DFT-PBEsol predicts that wurtzite LiI (biaxially strained by -1.5% in the (0001) plane) has a volume per atom of 31.3 A^3/atom. In the lab, unstrained LiI (Fm-3m) shows a volume of 27.00 Å³/atom (diffraction).

DFT-PBEsol gives MoP [#194] (optimized from the NiAs prototype) an average DOS within approximately ±0.4 eV of the Fermi level of 0.408 states/eV per atom and an energy relative to the P63/mmc phase of 32.26 meV atom⁻¹.

SevenNet-0+D3(BJ) (machine-learned potential) predicts that ScIn3O6 [P-3m1] (-0.8% uniaxial strain along [11-20]) has a strain energy Es of 0.310 meV atom⁻¹ and a uniaxial normal stress (compression negative) of -0.927 GPa.

PBEsol+U predicts that corundum V2O3 [#167] (biaxially strained by +1.5% in the (0001) plane) (remark: doubtful) has an average DOS within approximately ±0.2 eV of the Fermi level of 0.182 states/eV per atom and a spin polarisation in the vicinity of the Fermi level of 100 %.

DFT-PBE gives rock-salt CrN [Fm-3m] (-1% uniaxial strain along [111]) (remark: not the ground state) a net spin moment of 1.24 μB per atom.

DFT (r2SCAN) gives ThSbTe [P4/nmm] a volumetric mass density of 8.802 g/cm^3, a mean nearest-neighbour distance of 3.242 angstrom, a cell length a of 4.450 angstrom, a c-axis lattice parameter of 9.175 angstrom and a ⟨d⟩ from the Sb site to its 8 NNs of 3.214 angstrom.

SevenNet-l3i5 (machine-learned potential) gives PdNi3GeSi3 [#6] (remark: without LO-TO splitting) a highest-frequency Γ mode without LO–TO splitting of 366 cm⁻¹.

DFT-PBE gives LaRuSi3 [#107] a volume per atom of 18.2 A^3/atom.

DFT-PBEsol gives Co3Ni2Si10 [Immm] a volume per atom of 12.6 A^3/atom.

DFT (LDA) gives Ta2NbSe2Te4 [#8] (ε_[001] = -0.75%, uniaxial) an average DOS within approximately ±0.2 eV of the Fermi level of 0.357 states/eV per atom.

SevenNet-0 (machine-learned potential) predicts that TaNb5C6 [P-6] (-1% biaxial strain in the (0001) plane) has a strain energy Es of 2.896 meV atom⁻¹ and an avg. in-plane stress (+ = tension) of -3.761 GPa.

DFT-PBEsol gives YSc2AlN4 [#69] a ΔE relative to the Pmm2 configuration of 2.109 meV atom⁻¹.

DFT-PBE predicts that TcN [#194] (under biaxial strain of +2.4% in the (0001) plane, other dimensions fixed) has a calculated band gap of 0.00 eV.

DFT-PBEsol gives Si3CSn2 [#156] (at a pressure of 2 GPa) an average DOS within approximately ±0.2 eV of the Fermi level of 0.347 states/eV per atom.

WC predicts that InGa3Al2Sb6 [P3m1] has a ΔHf of -0.10 eV/atom.

DFT (r2SCAN) gives AlTaO4 [#36] a volume per atom of 11.9 A^3/atom. In the lab, AlTaO4 (C2/m) shows a volume of 11.73 Å³/atom (diffraction).